Computed values

When FeVO3 (C2/m) is calculated with r²SCAN, the E_form is -2.15 eV atom⁻¹.
We ran r2SCAN+rVV10 on PtS4Sb2 (P-3m1) and found that its mass per unit volume is 6.19 g/cm3, its energy above the convex hull of competing phases is 223 meV per atom, its cohesive energy Ec is 3.59 eV atom⁻¹ and its density of states at the Fermi level is 0.41 per eV per atom.
We ran r²SCAN on BGaMn (Pnma) and found that its mass per unit volume is 6.91 g/cm3, its energy above the convex hull of competing phases is 445 meV per atom, its cohesive energy Ec is 3.95 eV atom⁻¹ and its density of states at the Fermi level is 0.30 per eV per atom.
We ran r²SCAN on BaCu4N2 (Cmmm) and found that its total magnetic moment per atom is 0.00 μB/atom.
When cobalt ditelluride (Pa-3) is calculated with r²SCAN, the cell volume per atom is 21.6 A^3/atom. In the lab, CoTe2 (Pnnm) shows a volume of 21.60 Å³/atom (diffraction).
When Ga3P4 (P3) is calculated with r2SCAN+rVV10, the E_form is -0.39 eV atom⁻¹.
When GaHgI3Te (P1) is calculated with r2SCAN+rVV10, the cell volume per atom is 38.9 A^3/atom.
When BaC2 (R-3m) is calculated with r²SCAN, the mass per unit volume is 4.63 g/cm3, the energy above the convex hull of competing phases is 110 meV per atom and the cohesive energy Ec is 5.78 eV atom⁻¹. Measurements on BaC2 (I4/mmm) find a density of 3.9 g/cm³ (X-ray density).
We ran r²SCAN on InN5Y4 (R-3m) and found that its total magnetic moment per atom is 0.00 μB/atom.
We ran r2SCAN+rVV10 on the Cs2S3Ti (221) surface (Cmcm) and found that its surface energy γ is 0.35 J/m².
When B4Cr2V (Immm) is calculated with r²SCAN, the mass per unit volume is 5.76 g/cm3, the cohesive energy Ec is 5.78 eV atom⁻¹ and the density of states at the Fermi level is 0.599 per eV per atom.
When gold monoselenide (C2/m) is calculated with HSE06 with spin-orbit coupling, the Eg,dir − Eg (HSE06+SOC) is 1.20 eV and the Eg(HSE06) − Eg(HSE06+SOC) is 0.03 eV.
When Ta5Te28Y12 (C2/m) is calculated with the learned potential PET-MAD, at its own relaxed structure and not DFT's, the MLIP-relaxed volume is 28.37 A^3/atom, the MLIP formation energy (MLIP-relaxed structures) is -1.151 eV atom⁻¹ and the ΔE_MLIP vs. competing phases (all phases MLIP-relaxed) is 139 meV per atom.
We ran HSE06 on magnesium thiochromite (Fd-3m) and found that its computed band gap is 2.40 eV.
We ran r²SCAN on Na7O6V (P213) and found that its total magnetic moment per atom is 0.00 μB/atom.
When the F6GaMgNO (101) surface (Ima2) is calculated with r²SCAN, the surface energy γ is 0.55 J/m².
When C2Cr2GaTi (P63/mmc) is calculated with r²SCAN, the mass per unit volume is 5.99 g/cm3, the energy above the convex hull of competing phases is -40 meV per atom, the cohesive energy Ec is 5.39 eV atom⁻¹ and the density of states at the Fermi level is 0.19 per eV per atom.
We ran derived from r2SCAN and from the RPA on formation and cohesion (on r2SCAN's orbitals) on Al2GaIr4 (I4/mmm) and found that its absolute deviation of the functional's formation energy E_f from the RPA value is 0.03 eV atom⁻¹.
We ran r²SCAN on Ca3ScAlSb4 (R3c) (no spin) and found that its mass per unit volume is 4.26 g/cm3 and its cohesive energy Ec is 3.66 eV atom⁻¹.
We ran r2SCANh on lithium thiogallate (Pca21) and found that its cell volume per atom is 19.9 A^3/atom. When LiGaS2 (Pna21) is measured, the volume is 19.90 Å³/atom (diffraction).
We ran r2SCAN+rVV10 on CSb7 (P2/m) and found that its total magnetic moment per atom is 0.00 μB/atom.
We ran r2SCAN+U on Ni3O5Zr (Cm) and found that its cell volume per atom is 10.7 A^3/atom.
When the As4CdIn2Sn (211) surface (I-42m) is calculated with r2SCAN+rVV10, the surface energy γ is 0.76 J/m².
We ran r2SCAN+DMFT at 600 K with a fixed double counting on CoNi5 (P-62m) (double counting: fixed, bands: r2scan, kelvin: 600) and found that its magnetic-ion share of the DMFT DOS at the gap edge where that share is smaller (0 if gapless or if a wide band sets the gap) is 0.00 % and its DMFT lasting moment m averaged over the Co sites is 1.13 μB.
We ran r²SCAN on Al3Pt2V (R-3m) and found that its total magnetic moment per atom is 0.23 μB/atom.
When Ge5O16Si3 (Cmmm) is calculated with r²SCAN, the incompressibility is 273 GPa.
We ran r²SCAN on Gd3In5O12 (R-3) and found that its cell volume per atom is 14.1 A^3/atom.
We ran HSE06 on Ba2InO11V3 (P21/c) and found that its computed band gap is 4.77 eV.
When PtY (Pm-3m) is calculated with r²SCAN, the shear modulus μ is 41 GPa and the modulus of elasticity is 111 GPa.
When Bi3Th4PaO15 (R3m) is calculated with HSE06, the computed band gap is 3.45 eV.
When Cu2O6W (P42/mnm) (no spin) is calculated with r²SCAN, the E_form is -1.22 eV atom⁻¹.
When O4RuTb (P21/c) is calculated with r²SCAN, the E_form is -2.32 eV atom⁻¹.